First-principles data

ScGeGaTe4 (space group #119) by DFT-PBEsol -> calculated density 6.069 g/cc, ⟨dNN⟩ 2.858 Å, lattice parameter along the a axis 5.776 Å, c lattice constant 11.45 Å, average Ga-site bond length (6 nearest neighbors) 2.888 Å
Ir3RuGeSi3 (space group #146) by DFT-PBEsol -> calculated density 12.99 g/cc, ⟨dNN⟩ 2.493 Å, lattice parameter along the a axis 6.691 Å, c lattice constant 8.255 Å, average Ir-site bond length (13 nearest neighbors) 2.721 Å
AlNdGe (space group #109) by DFT-PBE -> calculated density 5.898 g/cc, ⟨dNN⟩ 2.727 Å, lattice parameter along the a axis 4.313 Å, c lattice constant 14.76 Å, average Nd-site bond length (12 nearest neighbors) 3.283 Å [experimental value: a = 4.226, c = 14.604 Å (tetragonal LaPtSi type, 20 K, neutron powder diffraction)]
Mn2LiS4 (space group #227) by DFT-PBE -> calculated density 3.414 g/cc, ⟨dNN⟩ 2.342 Å, lattice parameter along the a axis 9.842 Å, average S-site bond length (4 nearest neighbors) 2.345 Å
chromium disulfide (space group #227), spins alternating (001) planes by DFT-PBEsol -> calculated density 3.973 g/cc, ⟨dNN⟩ 2.307 Å
ZnNa4PAs (space group #160) by DFT (r2SCAN) -> calculated density 2.442 g/cc, ⟨dNN⟩ 2.633 Å, lattice parameter along the a axis 5.006 Å, c lattice constant 24.74 Å, mean first-shell distance at the Na site 3.212 Å
Mn3Pt (space group #221) by DFT-PBEsol (remark: not the ground state) -> calculated density 12.90 g/cc, ⟨dNN⟩ 2.540 Å, lattice parameter along the a axis 3.592 Å, average Mn-site bond length (12 nearest neighbors) 2.540 Å
NaAsF4 (space group #63) by DFT-PBEsol -> calculated density 2.496 g/cc, ⟨dNN⟩ 1.898 Å, lattice parameter along the a axis 7.702 Å, unit-cell parameter b 8.205 Å, c lattice constant 7.325 Å, average As-site bond length (4 nearest neighbors) 1.849 Å
Zr2LaNaO6 (space group #38) by DFT-PBEsol -> calculated density 5.264 g/cc, ⟨dNN⟩ 2.127 Å, lattice parameter along the a axis 8.284 Å, unit-cell parameter b 5.752 Å, c lattice constant 5.831 Å, average Zr-site bond length (6 nearest neighbors) 2.074 Å
Cu5S2Se2Te (space group R3m) by DFT-PBE -> calculated density 5.445 g/cc, ⟨dNN⟩ 2.311 Å, lattice parameter along the a axis 3.802 Å, c lattice constant 48.77 Å, average Cu-site bond length (4 nearest neighbors) 2.376 Å
rutile-type tungsten dioxide by DFT-PBE -> calculated density 10.56 g/cc, ⟨dNN⟩ 1.985 Å, lattice parameter along the a axis 5.008 Å, c lattice constant 2.707 Å, average W-site bond length (6 nearest neighbors) 2.036 Å [experimental value: WO2 (P21/c): density = 10.8 g/cm³]
Al4SbAs3 (space group #215), +0.75% biaxial strain in the (001) plane by DFT-PBEsol -> calculated density 3.832 g/cc, ⟨dNN⟩ 2.505 Å, minimum first-shell coordination distance d_min of As 2.489 Å, maximum distance from As to its first-shell neighbors 2.490 Å, ε⊥ (normal to the (001) plane) -0.764 %
Ga2PSb (space group #160) by DFT-PBEsol -> calculated density 5.019 g/cc, ⟨dNN⟩ 2.431 Å, lattice parameter along the a axis 4.083 Å, c lattice constant 20.09 Å, average Ga-site bond length (4 nearest neighbors) 2.507 Å
NbTiCN (space group Cm) by DFT (r2SCAN) -> calculated density 6.627 g/cc, ⟨dNN⟩ 2.161 Å, lattice parameter along the a axis 5.338 Å, unit-cell parameter b 3.085 Å, c lattice constant 5.378 Å, conventional unit cell angle β 109.3 degrees
GaIn2YN4 (space group #139) by DFT-PBE -> calculated density 7.196 g/cc, ⟨dNN⟩ 2.183 Å, lattice parameter along the a axis 4.789 Å, c lattice constant 8.942 Å, average In-site bond length (6 nearest neighbors) 2.347 Å
hcp erbium metal by DFT-PBEsol -> calculated density 9.312 g/cc, ⟨dNN⟩ 3.480 Å, lattice parameter along the a axis 3.483 Å, c lattice constant 5.679 Å, average Er-site bond length (12 nearest neighbors) 3.481 Å [experimental value: density = 9.06 g/cm³ (293 K, macroscopic), a = 3.559, c = 5.592 Å (hcp, 293 K)]
zinc-blende aluminum nitride, +1% uniaxial strain along [001] by DFT-PBE -> calculated density 3.184 g/cc, ⟨dNN⟩ 1.908 Å, minimum first-shell coordination distance d_min of Al 1.908 Å, maximum distance from Al to its first-shell neighbors 1.908 Å, ⟨ε⊥⟩ -0.340 % [experimental value: unstrained AlN (cph, P63mc): density = 3.27 g/cm³ (from lattice parameter)]
platinum diarsenide (space group #139) by PBE+D3(BJ) -> calculated density 10.97 g/cc, ⟨dNN⟩ 2.709 Å, lattice parameter along the a axis 3.032 Å, c lattice constant 11.36 Å, average As-site bond length (4 nearest neighbors) 2.709 Å [experimental value: PtAs2 (pyrite, Pa-3): density = 10.58 g/cm³]
AlTiY2O6 (space group #225) by DFT-PBE -> calculated density 5.257 g/cc, ⟨dNN⟩ 2.032 Å, lattice parameter along the a axis 7.609 Å, average Ti-site bond length (6 nearest neighbors) 1.948 Å
Nb2Li2O3Te3 (space group #146) by DFT-PBEsol -> calculated density 5.756 g/cc, ⟨dNN⟩ 2.248 Å, lattice parameter along the a axis 5.860 Å, c lattice constant 18.35 Å, average Te-site bond length (4 nearest neighbors) 2.840 Å
GaInSbAs (space group #8) by DFT-PBE -> calculated density 5.306 g/cc, ⟨dNN⟩ 2.601 Å, lattice parameter along the a axis 16.24 Å, unit-cell parameter b 4.385 Å, c lattice constant 7.575 Å, conventional unit cell angle β 117.8 degrees
As3Ga3N4Sb2 (space group #156) by rVV10 -> calculated density 5.572 g/cc, ⟨dNN⟩ 2.209 Å, lattice parameter along the a axis 3.215 Å, c lattice constant 24.42 Å, mean first-shell distance at the As site 2.801 Å
Sn2AgAu (space group #164) by DFT-PBE -> calculated density 9.421 g/cc, ⟨dNN⟩ 2.854 Å, lattice parameter along the a axis 4.415 Å, c lattice constant 5.662 Å, average Ag-site bond length (8 nearest neighbors) 2.925 Å
HfTiO4 (space group #65) by DFT-PBE -> calculated density 6.881 g/cc, ⟨dNN⟩ 2.002 Å, lattice parameter along the a axis 6.682 Å, unit-cell parameter b 6.737 Å, c lattice constant 3.113 Å, average Ti-site bond length (6 nearest neighbors) 1.996 Å [experimental value: HfTiO4 (Pbcn): density = 7.21 g/cm³]